DFT results

NbWRhAl in P4mm
functional: PBEsol
DOS within ~0.2 eV of E_F: 0.765 states/eV per atom
⟨v_F⟩: 3.153 10⁵ m/s
direction-averaged ω_p: 4.159 eV
Drude plasma frequency for light polarized in the basal plane: 4.616 eV
ħω_p,c: 3.048 eV
product of resistivity and electron mean free path, averaged over directions: 10.83 10⁻¹⁶ Ω m²

MoAs2 in C2/m, ε_biax = -0.8% in the (001) plane
functional: SCAN+rVV10
DOS within ~0.2 eV of E_F: 0.293 states/eV per atom

ordered Sn0.25Ge0.75 in I-42d
functional: r2SCAN+rVV10+SOC
cell volume per atom: 25 Å³/atom

La3LuS4F4 in Imm2
functional: PBEsol
calculated electronic band gap: 1.8 eV

Ti2Ru3Ni in R-3m
functional: LDA
DOS within ~0.2 eV of E_F: 1.163 states/eV per atom

SrZrP2O8 in C2/m, keeping the BaZrP2O8 lattice
functional: HSE06+BSE
lowest direct exciton binding energy: 1.355 eV
photon energy of the first optically allowed exciton resonance: 4.673 eV
RI at 589 nm (incl. excitons): 1.793

AgZn2AlS3O in Cm
functional: LMBJ
electron effective mass m*: 0.31 m₀

Co2SbAsS2 in P21, +3% strain along the [001] axis, no transverse cell relaxation
functional: PET-OMat-S+D3(BJ) (machine-learned potential)
E_strained − E_unstrained: 11.54 meV atom⁻¹
uniaxial stress (tension positive): 7.949 GPa

half-Heusler HfIrAs in F-43m
functional: PBE0
remark: doubtful: the run may have ended in a false, metastable or unconverged electronic or spin state
calculated electronic band gap: 0.0 eV

NbRuPtCu in Pmmm
functional: PBEsol
E_form: -0.3 eV per atom

Ti2NbMoN4 in P-6m2
functional: OFR2
cell volume per atom: 10 Å³/atom

SrInP in P3m1
functional: PET-OMAD-S (machine-learned potential)
remark: without LO-TO splitting
top zone-centre optical mode: 245 cm⁻¹

Si2CGe in R3m
functional: PET-OMAD-S (machine-learned potential)
E_form: 0.3 eV per atom

CaAl2Ge2O8 in P-3
functional: r2SCAN
average high-frequency dielectric constant: 2.701
mean long-wavelength refractive index: 1.644
linear birefringence (e-ray index minus o-ray index): -0.001
experiment: CaAl2Ge2O8 (phase not stated): refractive index 1.641 (at 589 nm, least principal value)

YCoAl2 in Cmcm
functional: MS-PBEl
DOS within ~0.2 eV of E_F: 0.760 states/eV per atom

Sc4Te3SeS3 in C2
functional: r2SCAN
cell volume per atom: 24 Å³/atom

NiCu2Sn2 in P-6m2, applied [1-100]–[0001] shear of +3.6%
functional: PBEsol
remark: without LO-TO splitting
top zone-centre optical mode: 249 cm⁻¹

Hf2RuAl3 in R-3m
functional: HSE06
E_form: -0.7 eV per atom

InAl5N4As2 in R3
functional: r2SCAN
hole effective mass (harmonic mean over directions): 0.612 m₀

Ag2ZnSnTe4 in I-4, +0.75% biaxial strain in the (001) plane
functional: HSE06
cell volume per atom: 33 Å³/atom

kesterite-type Cu2ZnGeTe4, ε_biax = +1% in the (110) plane
functional: HISS
calculated minimum direct band gap: 1.207 eV
E_strained − E_unstrained: 1.824 meV atom⁻¹
⟨σ_∥⟩ (tension positive): 1.067 GPa

ZrIn2 in Fddd
functional: OFR2
E_form: -0.2 eV per atom
experiment: ZrIn2 (I41/amd): formation enthalpy -114.6 kJ/mol (298 K, drop solution calorimetry in liquid aluminium)

ScTe in P63/mmc, +1.6% (0001) biaxial strain, out-of-plane dimension fixed
functional: TM
DOS within ~0.2 eV of E_F: 0.570 states/eV per atom
E_strained − E_unstrained: 5.116 meV atom⁻¹
⟨σ_∥⟩ (tension positive): 2.243 GPa

Sn3Si4C3 in R3m
functional: HSE06
DOS within ~0.2 eV of E_F: 0.120 states/eV per atom

Sc2RuCo in P4/mmm
functional: HSE06
DOS within ~0.2 eV of E_F: 0.380 states/eV per atom
⟨v_F⟩: 6.541 10⁵ m/s
shear modulus (VRH average): 78.50 GPa
E_VRH: 198.7 GPa
elastic tensor component C11: 274.8 GPa
elastic tensor component C12: 71.48 GPa

In2Al2NP3 in Pmm2, uniaxial strain ε = -1.5% along [010]
functional: PET-OMAD-S (machine-learned potential)
cell volume per atom: 20 Å³/atom

Y2CoGa3 in Cm
functional: PET-OMat-S (machine-learned potential)
shear modulus (VRH average): 36.00 GPa
E_VRH: 93.82 GPa
Poisson's ratio (Hill): 0.303
polycrystalline longitudinal sound velocity: 4.467 km/s
shear sound speed (polycrystalline): 2.374 km/s
Debye temperature derived from elastic moduli: 294.3 K

ZrHf2NbN4 in P4/mmm
functional: PBEsol
DOS within ~0.2 eV of E_F: 0.343 states/eV per atom
shear modulus (VRH average): 163.9 GPa
E_VRH: 413.2 GPa
elastic tensor component C11: 500.7 GPa
elastic tensor component C12: 261.3 GPa
elastic tensor component C13: 113.1 GPa

GaAl2Sb3 in C2221
functional: PET-OMAD-S (machine-learned potential)
remark: without LO-TO splitting
top zone-centre optical mode: 328 cm⁻¹

Zn3Zr2TiN6 in P31m
functional: r2SCAN
static ε_r: 56

Ge3C in R3m
functional: SCAN
calculated electronic band gap: 0.0 eV

CsLuSSe in R3m
functional: PBEsol
cell volume per atom: 28 Å³/atom